Computed values

Pt1 Se8 Sn3 [P-3m1] (+1.6% biaxial strain in the (0001) plane) was studied in r²SCAN+rVV10, where its unit cell dimension a equals 3.862 angstrom, its c lattice constant equals 23.57 angstrom, its crystal density equals 6.452 g cm⁻³, its mean nearest-neighbour distance equals 2.681 angstrom, its min. Sn–1NN distance equals 2.725 angstrom and its largest Sn–ligand distance in the first coordination shell equals 2.727 angstrom.
Ru2NiSi6 [Immm] (on the lattice of Co2NiSi6) was studied in DFT (PBEsol), where its mean nearest-neighbour distance equals 2.255 angstrom and its mean Ru-site bond distance (CN = 8) equals 2.346 angstrom.
As1 Mn3 P2 Pd3 [P-6] was studied in MS2 (remark: doubtful: it includes the strain energy of another functional's geometry), where its E_form equals -0.4 eV atom⁻¹.
Within r²SCAN+rVV10, WSnS3Te [P3m1] is found to have an electronic density of states near the Fermi level (within about 0.2 eV) of 0.122 states/eV per atom.
Within PET-OMat-S (machine-learned potential), La3 Lu1 O6 [Pm] (+3.6% shear strain between [001] and [010]) is found to have an E(ε) − E(0) of 2.827 meV atom⁻¹ and a stress in shear of 1.567 GPa.
Hg4 In1 Sr2 Tl1 [R-3m] (-1.2% uniaxial strain along [0001]) was studied in DFT (PBEsol), where its unit cell dimension a equals 5.306 angstrom, its c lattice constant equals 25.64 angstrom, its crystal density equals 10.33 g cm⁻³, its mean nearest-neighbour distance equals 3.181 angstrom, its min. Hg–1NN distance equals 3.148 angstrom and its largest Hg–ligand distance in the first coordination shell equals 3.715 angstrom.
Within DFT (PBEsol), Al1 B1 N2 [P3m1] (-1.6% biaxial strain in the (0001) plane) is found to have a theoretical minimum direct band gap of 5.053 eV.
Within SevenNet-l3i5 (machine-learned potential), PtNi3GeSi3 [Pm] (+1.5% uniaxial strain along [100]) is found to have an E(ε) − E(0) of 0.842 meV atom⁻¹ and a uniaxial tensile stress (negative in compression) of 1.323 GPa.
Within PET-OMat-S (machine-learned potential), LaWN3 [R3c] is found to have a volume of 13 Å³ per atom.
Fe1 Ge1 Mg1 [P-62m] was studied in DFT (PBEsol), where its E_form equals -0.1 eV atom⁻¹.
silicon-III (-1.5% biaxial strain in the (001) plane) was studied in DFT-LDA, where its volume equals 17 Å³ per atom. When unstrained Si (Ia-3) is measured, the volume is 18.26 Å³/atom (diffraction).
Within DFT (PBE), a 2D slab of tantalum disulfide is found to have a unit cell dimension a of 3.380 angstrom, a mean nearest-neighbour distance of 2.480 angstrom and a distance between the outermost atomic planes of 3.061 angstrom.
Within DFT (PBE), Hf3 S4 Si4 Zr1 [I4mm] (+0.8% biaxial strain in the (100) plane) (remark: doubtful) is found to have an E(ε) − E(0) of 1.886 meV atom⁻¹.
Within PET-OMat-S+D3(BJ) (machine-learned potential), MgZnIn4O8 [F-43m] (at 6 GPa) is found to have a volume of 12 Å³ per atom.
ordered Hf0.75Zr0.25N [Imm2] was studied in PET-OMat-S (machine-learned potential), where its volume equals 12 Å³ per atom.
Bi1 K2 O6 Ta1 [Fm-3m] (on the lattice of K2TaNbO6) was studied in GW (G0W0@PBE), where its theoretical minimum direct band gap equals 2.873 eV.